* trigonal Pb2Zr3HfAs2 [P-3m1], ordered, space group P-3m1, 0% unlike pairs: mBEEF calculated Eg 0.00 eV
* trigonal PbInScI6 [P312]: r2SCAN ΔHf -1.15 eV per atom
* cubic Ag3Pt [Pm-3m]: RPA@r²SCAN relative energy E_rel (reference: I4/mmm structure) -6.89 meV/atom
* Mg2La2Sb2O [I4/mmm]: r²SCAN+D3(BJ)-ATM ΔHf -1.56 eV per atom
* monoclinic Mo3VS7Se [Cm], constrained to the TaMo3S7Se lattice: HSE06+D3(BJ) calculated Eg 0.00 eV
* orthorhombic CuTa3 [Cmmm], at 8 gigapascals: MGGAC mean density of states in a window of roughly ±0.2 eV centred on EF 0.809 states/eV per atom, mean Fermi speed 4.393 10⁵ m/s
* Ir2AgCu3Al2 [R3m], +2% biaxial strain in the (0001) plane, other dimensions held: PBEsol mean density of states in a window of roughly ±0.2 eV centred on EF 0.451 states/eV per atom, strain energy Es 13.84 meV/atom, mean in-plane stress σ∥ (positive = tensile) 8.186 GPa
* hexagonal AgCa2 [P-62m]: PET-OMAD-S (machine-learned potential) (remark: without LO-TO splitting) highest optical phonon frequency at Γ 205 1/cm
* cubic FeSc3N [Pm-3m]: r²SCAN+SOC calculated Eg 0.00 eV
* cubic TiZrSrBaO6 [F-43m], uniaxial strain ε = +4.5% along [001]: rev-vdW-DF2 volume 14.0 Å^3/atom
* tetragonal CuPt12Fe3 [P4/mmm]: PBEsol (remark: not the ground state) mean density of states in a window of roughly ±0.4 eV centred on EF 0.981 states/eV per atom, degree of spin polarisation around EF -27.59 %, VRH shear modulus G 95.47 GPa, aggregate Young's modulus Y (VRH) 255.0 GPa, elastic stiffness c11 350.7 GPa, elastic stiffness c12 212.3 GPa
* MnFe3Al2 [Cmmm]: PET-OMat-S (machine-learned potential) (remark: without LO-TO splitting) highest optical phonon frequency at Γ 388 1/cm
* monoclinic CrLi2Br4 [C2/m], (010) biaxial strain, ε∥ = +1.6%, ε⊥ = 0: r2SCAN calculated Eg 0.92 eV
* orthorhombic Al5Sb3Se3 [Pmm2], uniaxial strain ε = +0.8% along [010]: HSE06 longest Se bond length in the first coordination shell 2.513 angstrom, average Poisson strain -0.185 %
* ScMnSi [P4/nmm]: HSE06 calculated Eg 0.00 eV
* cubic MoHf6Si [Pm-3]: HSE06 calculated Eg 0.00 eV
* monoclinic AlTeS [P21/c], under +3% shear between [010] and [001]: PBEsol (remark: doubtful) mean density of states in a window of roughly ±0.4 eV centred on EF 0.212 states/eV per atom
* C6H4N2Se [P21/c], at 3 GPa: r²SCAN+D3(BJ) volume 10.2 Å^3/atom [measured: C6H4N2Se (P21/c) at ambient pressure: volume 12.63 Å³/atom (291 K, diffraction)]
* orthorhombic SnAsSe [Pnna]: rev-vdW-DF2 conduction-band effective mass 0.30 m_0
* 1T-NbSe2 [P-3m1], -1.2% uniaxial strain along [1-100]: GFN1-xTB (tight binding) mean density of states in a window of roughly ±0.2 eV centred on EF 1.192 states/eV per atom, mean Fermi speed 2.123 10⁵ m/s, strain energy Es 0.295 meV/atom, uniaxial tensile stress (negative in compression) -0.624 GPa
* orthorhombic SrRbCsH4 [Cmcm]: AM05 ΔHf -0.42 eV per atom
* monoclinic Co2Nb3TiSi4 [C2]: PBEsol volume 13.8 Å^3/atom
* triclinic diniobium pentoxide (Nb2O5) [P-1]: rev-vdW-DF2 mh* (harmonic average over directions) 2.740 m_0
* orthorhombic NiTiGeSi [Pmn21]: HSE06 calculated Eg 0.00 eV